Computed values

Calculations on VCrH (vanadium chromium hydride) (Cm, no. 8) (ε<sub>biax</sub> = +1.5% in the (001) plane) with PET-MAD-S 1.6 (machine-learned potential) yield an average volume per atom of 9.0 Å^3/atom. With PBE, we obtain for Ti<sub>2</sub>ZrTa<sub>2</sub>Si<sub>5</sub> (titanium zirconium tantalum silicide) (R3m, no. 160) an average volume per atom of 17.3 Å^3/atom. When unstrained PbZrO3 (Amm2) is measured, the volume is 14.36 Å³/atom (diffraction). Calculations on PbZrO3 (Amm2) (+1.5% biaxial strain in the (100) plane) with PBE yield an average volume per atom of 15.3 Å^3/atom. Calculations on KPbCl3 (Pm-3m) with PET-OMAD-S (machine-learned potential) yield an average volume per atom of 35.1 Å^3/atom. With SevenNet-l3i5 (machine-learned potential), we obtain for RhPtCu6 (P-6m2) (+1% biaxial strain in the (10-10) plane) an average volume per atom of 12.8 Å^3/atom. Calculations on In<sub>2</sub>NP (Pmc2<sub>1</sub>, no. 26) (+2% [100] uniaxial strain) with r²SCAN+rVV10 yield an average volume per atom of 20.1 Å^3/atom. Calculations on GaAlP2 (P-4m2) (-1% biaxial strain in the (001) plane) with PET-OMAD-S (machine-learned potential) yield an average volume per atom of 20.1 Å^3/atom. With WC, we obtain for InAl<sub>2</sub>Sb<sub>3</sub> (indium aluminum antimonide) (P3m1, no. 156) an average volume per atom of 30.7 Å^3/atom. With r²SCAN, we obtain for Pd2Ge (P63/mmc) (at 4.5 GPa) an average volume per atom of 14.6 Å^3/atom. When Ni3Sn2S2 (R-3m) at ambient pressure is measured, the volume is 16.19 Å³/atom (diffraction). With rev-vdW-DF2, we obtain for shandite-type Ni<sub>3</sub>Sn<sub>2</sub>S<sub>2</sub> (P = 15 GPa) an average volume per atom of 14.7 Å^3/atom. As measured, VNi3 (I4/mmm) has a volume of 11.14 Å³/atom (diffraction). With PW91, we obtain for D022 VNi3 (I4/mmm) an average volume per atom of 11.2 Å^3/atom. Calculations on In3SbTe6 (R3m) with LDA yield an average volume per atom of 29.8 Å^3/atom. Measurements on ZrN (Fm-3m) find a volume of 11.99 Å³/atom (diffraction). With LDA, we obtain for ZrN (zirconium nitride) (F-43m, no. 216) an average volume per atom of 14.7 Å^3/atom. In the lab, RuAl (Pm-3m) shows a volume of 13.39 Å³/atom (diffraction). With LDA, we obtain for B2 RuAl (Pm-3m, no. 221) an average volume per atom of 12.9 Å^3/atom. Calculations on MgZn<sub>3</sub>O<sub>4</sub> (magnesium zinc oxide) (P1, no. 1) (Cm-type order, 42% pairs of dissimilar atoms) with rigid-ion Morse (force field) yield an average volume per atom of 11.7 Å^3/atom. Calculations on HfZrSnS<sub>6</sub> (hafnium zirconium tin sulfide) (P3m1, no. 156) with PBE+D3(BJ) yield an average volume per atom of 21.9 Å^3/atom.